- elemental silicon (Si) (R-3m), at 10 GPa: SCC-DFTB (tight binding) density of states within about 0.4 eV of the Fermi level 0.469 states/eV per atom, enthalpy relative to the Pm-3m structure -4.11 meV/atom
- Na6AsPS4Se4 (P1), under biaxial strain of +1% in the (001) plane: PET-OMAD-S+D3(BJ) (machine-learned potential) energy relative to the unstrained cell 0.710 meV/atom, mean in-plane stress, positive in tension 0.522 GPa
- Sn3CuO4 (Pmm2): PBEsol density of states within about 0.2 eV of the Fermi level 0.236 states/eV per atom
- cubic perovskite caesium cadmium fluoride, under biaxial strain of -2% in the (001) plane: HSE06@PBE calculated smallest direct gap 6.845 eV
- CuCoNbO4 (P4122): PBE+U largest spin moment on one atom 2.690 μB
- Sn7NaK (P3m1): PBE formation energy -0.1 eV/atom
- ZnCa2N2 (I4/mmm), under biaxial strain of +0.8% in the (001) plane: PBEsol (remark: without LO-TO splitting) highest zone-center phonon 683 cm-1
- WV (Cmmm), under biaxial strain of -1.5% in the (001) plane: PBE lattice constant a 3.051 Å, lattice constant b 4.384 Å, lattice constant c 4.366 Å, density 13.35 g/cm³, mean distance to the nearest neighbour 2.663 Å, shortest distance from W to its first shell of neighbours 2.663 Å
- H2CdGeO4 (Pm): PBEsol calculated band gap 1.4 eV
- 4H-zinc monosulfide, [11-20], [1-100] shear strain component = +4.5%: HSE06@PBE calculated smallest direct gap 3.335 eV [measured: unstrained ZnS (4H, P63mc): band gap 3.85 eV]
- HfSn2S3Se3, sheet: r²SCAN (remark: doubtful) ionization potential 6.5 eV
- SnSi4C5 (P3m1): SevenNet-l3i5 (machine-learned potential) volume 12 Å³/atom
- WMoSSe3 (Pmn21): GFN1-xTB (tight binding) hole mass (harmonic mean over directions) 1.198 m_e
- InAl3O6 (Cm): SevenNet-l3i5 (machine-learned potential) lowest optical phonon at the zone centre (negative if imaginary) 80.70 cm⁻¹
- WZ indium monophosphide, -3% biaxial strain parallel to (11-20), zero out-of-plane strain: mBJ electron effective mass 0.23 m_e [measured: InP (P63mc): electron mass 0.078 m_e (nanostructure, along c, magneto-photoluminescence up to 29 T)]
- ZnSiBi2 (P4/mmm): LDA (remark: doubtful) mean Fermi velocity 9.434 10⁵ m/s
- CuTa (P-6m2): r²SCAN density of states within about 0.2 eV of the Fermi level 0.598 states/eV per atom, mean Fermi velocity 5.014 10⁵ m/s
- VIn2CS (P-6m2): r²SCAN (remark: doubtful: it includes the strain energy of another functional's geometry) formation energy 0.1 eV/atom
- Au2HfLi (Fm-3m), at 2 GPa: PBEsol (remark: doubtful) lattice constant a 6.441 Å
- MnTiSr2O6 (Fm-3m): PBEsol (remark: not the ground state) shear modulus (Hill average) 118.7 GPa, Young's modulus (Hill average) 294.4 GPa, elastic constant C11 347.4 GPa, elastic constant C12 110.0 GPa, elastic constant C44 118.6 GPa, largest spin moment on one atom 2.578 μB
- Zr3HfO8 (C222), under biaxial strain of +3% in the (100) plane: LDA lowest optical phonon at the zone centre (negative if imaginary) 92.05 cm⁻¹, mean electronic relative permittivity 4.402, long-wavelength refractive index (mean over directions) 2.098
- Sn2BiKO6 (Amm2): PBE electron effective mass 0.31 m_e
- GaIn2YAs4 (Pmm2): PBE formation energy -0.3 eV/atom
- RuNbO4 (Cmmm), +2.25% shear strain between [100] and [001]: PBE density of states within about 0.2 eV of the Fermi level 0.570 states/eV per atom, spin polarisation near the Fermi level -44.55 %, largest spin moment on one atom 0.801 μB, energy relative to the unstrained cell 1.959 meV/atom, shear stress 2.433 GPa
- zirconium titanate (ZrTiO4) (Pmn2_1), under biaxial strain of -0.5% in the (001) plane: PBE hole mass (harmonic mean over directions) 2.147 m_e, energy relative to the unstrained cell 0.598 meV/atom, mean in-plane stress, positive in tension -1.428 GPa
- AlGaSb2 (P3m1), uniaxial strain ∥ [11-20]: +1.5%, transverse dimensions constant: PBE0@PBE calculated smallest direct gap 1.427 eV
- MoWV2Ti2 (C2/m): SevenNet-0 (machine-learned potential) bulk modulus 167 GPa
- In2O2Te (I4/mmm): PBE volume 18 Å³/atom
- Sn2ZrS6 (P-3m1), at 3 GPa: rev-vdW-DF2 volume 21 Å³/atom
- stannous selenide (SnSe) (Pnma): PET-OMAD-S (machine-learned potential) volume 26 Å³/atom [measured: SnSe (Fm-3m): volume 27.27 Å³/atom (diffraction)]
- ZrPtSi2 (Pmn21), +3% biaxial strain in the (001) plane: MACE-MPA-0 (machine-learned potential) volume 16 Å³/atom
- SnRu2Si (P2_1): PBEsol mean distance from the Sn site to its 13 nearest neighbours 2.860 Å